Computed values

LDA predicts that MgCl2 (Pnnm) (remark: without LO-TO splitting) has a highest phonon wavenumber at q = 0 (without LO–TO splitting) of 328 1/cm.
PET-OMAD-S+D3(BJ) (machine-learned potential) predicts that Zr3Si3N8 (C2) (remark: without LO-TO splitting) has a highest phonon wavenumber at q = 0 (without LO–TO splitting) of 932 1/cm.
PBE predicts that Na2CO3 (C2/m) (+2.4% biaxial strain in the (001) plane, other dimensions held) (remark: without LO-TO splitting) has a highest phonon wavenumber at q = 0 (without LO–TO splitting) of 1381 1/cm. When Na2CO3 (C2/m) is measured, the highest zone-centre phonon is 1425 cm⁻¹ (film, 80 K, infrared absorption).
rigid-ion Morse (force field) gives ordered Ge0.5Si0.5O2 (Pmn21) (+1.5% shear strain between [001] and [100]) (remark: without LO-TO splitting) a highest phonon wavenumber at q = 0 (without LO–TO splitting) of 1003 1/cm.